{"formula": "tetragonal Sc-Ta-Pd compound ScTaPd6", "sg": "P4/mmm, #123", "xc": "GGA-PBEsol", "volume [Å^3/atom]": 15}
{"formula": "monoclinic SrMgZn3O5 (strontium magnesium zinc oxide)", "sg": "Cm, #8", "xc": "GGA-PBEsol", "volume [Å^3/atom]": 11}
{"formula": "monoclinic SnBi2As (tin bismuth arsenide)", "sg": "C2/m, #12", "xc": "r²SCAN", "volume [Å^3/atom]": 29}
{"formula": "monoclinic Zr-Co-Bi compound Zr3CoBi", "sg": "P21/m, #11", "xc": "MACE-MPA-0 (machine-learned potential)", "volume [Å^3/atom]": 21}
{"formula": "tetragonal Sc-Ru-Fe compound Sc4Ru3Fe", "sg": "I4/mmm, #139", "xc": "GGA-PBEsol", "volume [Å^3/atom]": 16}
{"formula": "monoclinic Pb3Mg2Sn3S8 (lead magnesium tin sulfide)", "sg": "Cm, #8", "xc": "GGA-PBEsol", "volume [Å^3/atom]": 23}
{"formula": "monoclinic Ti-Ni-Pt-Bi compound Ti3NiPt3Bi4", "sg": "Cm, #8", "xc": "r²SCAN", "volume [Å^3/atom]": 22}
{"formula": "triclinic In5As2P2Sb", "sg": "P1, #1", "xc": "MACE-MPA-0 (machine-learned potential)", "volume [Å^3/atom]": 29}
{"formula": "orthorhombic K2PtIBr3", "sg": "Amm2, #38", "xc": "MACE-MPA-0+D3(BJ) (machine-learned potential)", "volume [Å^3/atom]": 36}
{"formula": "cubic IrAsSe", "sg": "P213, #198", "xc": "MACE-MPA-0 (machine-learned potential)", "volume [Å^3/atom]": 18}
{"formula": "orthorhombic In4AlP3Sb2", "sg": "Imm2, #44", "xc": "GGA-PBEsol", "volume [Å^3/atom]": 28}
{"formula": "monoclinic Pr2Ag2O5 (praseodymium silver oxide)", "sg": "C2/m, #12", "xc": "GGA-PBEsol", "volume [Å^3/atom]": 14}
{"formula": "monoclinic Sr2FeTaO6 (strontium iron tantalum oxide)", "sg": "P21/c, #14", "xc": "HSE", "remark": "not the ground state", "volume [Å^3/atom]": 12, "experimental value": "volume 12.57 Å³/atom (diffraction)"}
{"formula": "monoclinic Ni-Zn-Sn-Pb compound Ni2ZnSnPb3", "sg": "Cm, #8", "xc": "r²SCAN", "volume [Å^3/atom]": 21}
{"formula": "TlFeSe2", "sg": "C2/m", "xc": "GGA-PBEsol", "remark": "not the ground state; doubtful", "volume [Å^3/atom]": 23, "experimental value": "volume 25.75 Å³/atom (diffraction)"}
{"formula": "trigonal YGaN2 (yttrium gallium nitride)", "sg": "P3121, #152", "xc": "r²SCAN", "volume [Å^3/atom]": 14}